Compound	Symmetry	Case	Method	Result	measured
KSiN2H	Cmce	-	HSE	computed band gap E$_{g}$ 4.06 eV	-
monoclinic IrTi$_{2}$Si$_{2}$	C2/m	-	r²SCAN	heat of formation -0.87 eV atom⁻¹	-
orthorhombic LaSiSb	Cmcm	-	r2SCAN+rVV10	net magnetization 0.00 μ_B/atom	-
orthorhombic BaSiN$_{2}$	Cmce	-	r²SCAN	net magnetization 0.00 μ_B/atom	-
rhombohedral HfPbF$_{6}$	R$\bar{3}$	-	r²SCAN	net magnetization 0.00 μ_B/atom	-
Fe5Cl12	P2/m	-	r2SCAN+U+rVV10	maximum local magnetic moment 4.05 μ_B; μ_0M_s 0.00 T; min(E$_{non}$-FM) − E$_{FM}$ -2 meV per magnetic atom	-
rhombohedral Li$_{2}$CaC$_{2}$O$_{6}$	R$\bar{3}$	-	r2SCAN+rVV10	net magnetization 0.00 μ_B/atom	-
rhombohedral Au$_{3}$Cs$_{3}$P$_{2}$	R$\bar{3}$m	-	r²SCAN	mass density 6.68 g cm⁻³; cohesive energy of the solid 3.00 eV atom⁻¹	-
tetragonal TiFeCs$_{2}$O$_{4}$	I$\bar{4}$	-	r2SCAN+U	atomic volume 19.4 Å^3/atom	-
hexagonal Sn$_{3}$Pt$_{2}$	P6$_{3}$/mmc	-	GGA-PBE	shear modulus 30.2 GPa; Young modulus 83 GPa	-
rhombohedral Zn$_{4}$KP$_{3}$	R$\bar{3}$m	-	HSEsol	computed band gap E$_{g}$ 1.08 eV	-
cubic scandium tantalate	F$\bar{4}$3m	-	HSE	heat of formation -3.16 eV atom⁻¹	-
CsSrCl3	Cmcm	-	r2SCAN+rVV10	net magnetization 0.00 μ_B/atom	-
rhombohedral CrRbO$_{2}$	R$\bar{3}$m	-	r2SCAN+U	computed band gap E$_{g}$ 2.58 eV	-
orthorhombic CuMgCa	Pnma	-	r²SCAN	heat of formation -0.10 eV atom⁻¹	-
Cs2Sr3Si8	R-3m	-	r²SCAN	net magnetization 0.00 μ_B/atom	-
rhombohedral V$_{8}$O$_{7}$F$_{2}$	R$\bar{3}$m	-	r2SCAN+U+rVV10	computed band gap E$_{g}$ 2.59 eV	-
tetragonal HeSiO$_{2}$	P$\bar{4}$m2	-	PBE0	heat of formation -2.00 eV atom⁻¹	-
orthorhombic CaLiAs	Pnma	-	GGA-PBE	mass density 3.26 g cm⁻³; energy above the lowest-energy combination of other phases -112 meV per atom; cohesive energy of the solid 3.23 eV atom⁻¹	-
double perovskite BiLuBa$_{2}$O$_{6}$	-	-	DD-RSH-CAM with spin-orbit coupling	computed band gap E$_{g}$ 4.60 eV	-
rhombohedral TaLiN$_{2}$	R$\bar{3}$m	-	HSEsol	net magnetization 0.00 μ_B/atom	-
cubic TaTlO$_{3}$	Pm$\bar{3}$m	-	r²SCAN	atomic volume 13.2 Å^3/atom	-
monoclinic Zn$_{3}$Yb$_{2}$Ge$_{3}$	C2/m	-	r²SCAN	computed band gap E$_{g}$ 0.00 eV	-
antiperovskite Na$_{3}$HTe	-	-	HSE	computed band gap E$_{g}$ 3.53 eV	-
orthorhombic Sr$_{3}$P$_{4}$	Fdd2	-	r2SCAN+rVV10	atomic volume 25.7 Å^3/atom	volume 25.90 Å³/atom (diffraction)
triclinic BaLiAs$_{3}$P$_{4}$	P$\bar{1}$	-	HSE	computed band gap E$_{g}$ 2.03 eV	-
monoclinic boron carbide	Cm	-	GGA-PBE	mass density 2.53 g cm⁻³; energy above the lowest-energy combination of other phases -35 meV per atom; cohesive energy of the solid 6.67 eV atom⁻¹	B4C (R-3m): density 2506 kg/m³ (nominally full-density ceramic, about 99.4% of theoretical); B4C (rhombohedral, R-3m): cohesive energy 6.36 eV per atom (atomization energy from thermochemical data at 298 K)
W3CrB2	Fmm2	-	r²SCAN	mass density 14.78 g cm⁻³; energy above the lowest-energy combination of other phases 78 meV per atom; cohesive energy of the solid 6.86 eV atom⁻¹; total density of states (TDOS) at E$_{F}$ 0.63 per eV per atom	-
rhombohedral Tm$_{6}$C$_{2}$O$_{5}$	R$\bar{3}$m	-	r²SCAN	heat of formation -2.77 eV atom⁻¹	-
hexagonal Al$_{3}$Au$_{2}$PtMg$_{3}$	P$\bar{6}$2m	-	r²SCAN	atomic volume 17.5 Å^3/atom	-
cubic Mg$_{7}$Dy	Fm$\bar{3}$m	spin polarisation off	GGA-PBE	atomic volume 24.8 Å^3/atom	-
kesterite Cu2ZnGeS4	I-4	-	r2SCAN+rVV10	computed minimum direct band gap 1.04 eV	band gap 1.85 eV (kesterite, direct)